Simulation summary

Compound & Space group & System & Method & Remark & Result & experiment \\
\hline
Al2InP2Sb & Imm2 & - & PBEsol & - & formation energy -0.29 eV/atom & - \\
CuRh2Zn3 & Cmmm & - & HSE06 & - & calculated band gap 0.00 eV & - \\
AlScSe3SrTe & Aem2 & - & r2SCAN & - & volume 29.9 Å³/atom & - \\
GeIO6Sc & P312 & - & HSE06 & - & formation energy -1.27 eV/atom & - \\
Pd3RhSc4 & P4/mmm & - & vdW-DF3-opt1 & - & formation energy -0.96 eV/atom & - \\
SrPtGe3 & I4mm & +3.6% uniaxial strain along [001], other dimensions held & HSE06 & without LO-TO splitting & highest zone-center phonon 205 cm-1 & - \\
Co2MnTa2V & C2/m & - & r2SCAN & doubtful & density of states within about 0.2 eV of the Fermi level 0.880 states/eV per atom; spin polarisation near the Fermi level -1.38 %; largest spin moment on one atom 2.312 μB & - \\
scheelite-type LuO4V & I41/a & - & r2SCAN & without LO-TO splitting & highest zone-center phonon 843 cm-1 & highest zone-centre phonon = 830 cm⁻¹ (Raman) \\